Within LDA+U, manganese(II) metasilicate in R$\bar{3}$ is found to have a maximum local spin moment of 4.090 μB.
Within DFT-PBE, Cs6O2ICl in P-6m2 is found to have a ΔE$_{f}$ of -1.35 eV atom⁻¹.
nickel(IV) oxide in R$\bar{3}$m (initial space group C2/m) was studied in PBE+D3(BJ), where its volume equals 10.2 Å^3/atom.
Within PBE+D3(BJ), ordered Mg$_{0.25}$Cd$_{0.25}$Zn$_{0.5}$Se in Cm is found to have a directionally averaged hole effective mass (harmonic mean) of 0.292 m₀.
Within MACE-MPA-0 (machine-learned potential), alpha-LiGaO2 in R-3m is found to have a volume of 9.1 Å^3/atom. Experimentally, LiGaO2 (Pna21) has a volume of 10.75 Å³/atom (diffraction).
Within DFT-PBE, Co3IrSi8 in Cmmm (remark: doubtful: it includes the strain energy of another functional's geometry) is found to have a ΔE$_{f}$ of -0.44 eV atom⁻¹.
An isolated sheet of HfSnSe$_{2}$Te$_{2}$ (biaxially strained in plane by +1%) was studied in DFT-PBEsol, where its density of states within about 0.2 eV of the Fermi energy equals 0.258 states/eV per atom, its total energy per atom referenced to zero strain equals 1.744 meV atom⁻¹ and its average in-plane stress (tensile positive) equals 0.658 N/m.
Within PET-MAD-S 1.6 (machine-learned potential), GST-124 in I$\bar{4}$m2 is found to have a volume of 31.8 Å^3/atom.
alpha-zirconium ((0001) biaxial strain, ε = -1.2%) was studied in DFT (LDA), where its density of states within about 0.2 eV of the Fermi energy equals 1.064 states/eV per atom, its mean carrier speed at the Fermi energy equals 3.404 10⁵ m/s, its total energy per atom referenced to zero strain equals 2.583 meV atom⁻¹ and its average in-plane stress (tensile positive) equals -1.557 GPa.
ordered Ge$_{0.9}$Si$_{0.1}$ in R3m ((0001) biaxial strain, ε = +1.2%) was studied in DFT (LDA), where its volume equals 22.4 Å^3/atom.
BCT-zinc(II) oxide was studied in PBE+D3(BJ) (remark: without LO-TO splitting), where its highest Γ-point phonon frequency equals 564 cm-1. Experimentally, ZnO (P63mc) has a highest zone-centre phonon of 552 cm⁻¹ (the silent B1 mode, at 10 K, by inelastic neutron scattering, on a single crystal).
Within DFT-PBEsol, RbNaO8I2 in R-3m is found to have a calculated band-gap energy of 2.23 eV.
Within PET-OMat-S (machine-learned potential), EuAu$_{3}$ in Fm$\bar{3}$m is found to have a volume of 21.9 Å^3/atom.
BaCaSn2O6 in P4/mmm was studied in MACE-MPA-0 (machine-learned potential), where its Voigt–Reuss–Hill shear modulus equals 80.14 GPa, its Young's modulus E in the Hill approximation equals 202.3 GPa, its C$_{11}$ equals 262.8 GPa, its C$_{12}$ equals 87.46 GPa, its C$_{13}$ equals 77.55 GPa and its C$_{33}$ equals 266.6 GPa.
ordered SnGeTe$_{2.25}$S$_{0.75}$ in P1 (ε_[100] = -4.5%, uniaxial) was studied in DFT (LDA) (remark: doubtful: it includes the strain energy of another functional's geometry), where its total energy per atom referenced to zero strain equals -0.597 meV atom⁻¹.
Within PBEsol+D3(BJ), ordered In$_{0.5}$Al$_{0.5}$N in Pna2$_{1}$ (remark: doubtful: it includes the strain energy of another functional's geometry) is found to have a ΔE$_{f}$ of -0.94 eV atom⁻¹.
Within DFT-PBEsol, hexagonal close-packed yttrium is found to have a density of states within about 0.2 eV of the Fermi energy of 1.943 states/eV per atom, a mean carrier speed at the Fermi energy of 2.782 10⁵ m/s, a direction-averaged ω$_{p}$ of 4.196 eV, a bare in-plane plasma frequency ω$_{p}$,ab of 3.534 eV, a Drude ħω_p (c-axis component) of 5.275 eV and a directionally averaged resistivity–mean free path product of 9.812 10⁻¹⁶ Ω m².
Within DFT-PBEsol, Cs$_{2}$KInI$_{6}$ in Fm$\bar{3}$m ((001) biaxial strain, ε = +1.2%) is found to have a total energy per atom referenced to zero strain of 1.093 meV atom⁻¹ and an average in-plane stress (tensile positive) of 0.339 GPa.
A sheet of ZrNBr (+1% biaxial strain in its plane) was studied in RPBE, where its directionally averaged hole effective mass (harmonic mean) equals 2.024 m₀, its total energy per atom referenced to zero strain equals 1.999 meV atom⁻¹ and its average in-plane stress (tensile positive) equals 1.766 N/m.
Within PBE0@PBE, ordered In$_{0.5}$Al$_{0.25}$Ga$_{0.25}$N in P3m1 (ε_[11$\bar{2}$0] = -1.6%, uniaxial) is found to have a calculated smallest direct gap of 2.306 eV.
AlGa$_{2}$SbAs$_{2}$ in P3m1 was studied in DFT-PBEsol (remark: doubtful), where its Voigt–Reuss–Hill shear modulus equals 31.08 GPa, its Young's modulus E in the Hill approximation equals 80.05 GPa, its C$_{11}$ equals 106.1 GPa, its C$_{12}$ equals 50.51 GPa, its C$_{13}$ equals 31.36 GPa and its C$_{33}$ equals 126.7 GPa.
Within PET-OMAD-S (machine-learned potential), Si$_{8}$C$_{7}$Ge in Pm (remark: without LO-TO splitting) is found to have a highest Γ-point phonon frequency of 865 cm-1.
BiAlO$_{3}$ in R3m was studied in DFT (LDA) (remark: doubtful: it includes the strain energy of another functional's geometry), where its E − E(R3c) equals 9.21 meV atom⁻¹.
Within DFT-PBEsol, Co$_{3}$PtSi$_{8}$ in C2/m is found to have a ρ of 6.237 g/cm^3, a mean nearest-neighbour distance of 2.300 Å, a lattice parameter along the a axis of 12.66 Å, a unit cell dimension b of 3.794 Å, a cell length c of 6.690 Å and a conventional-cell β of 98.61 °.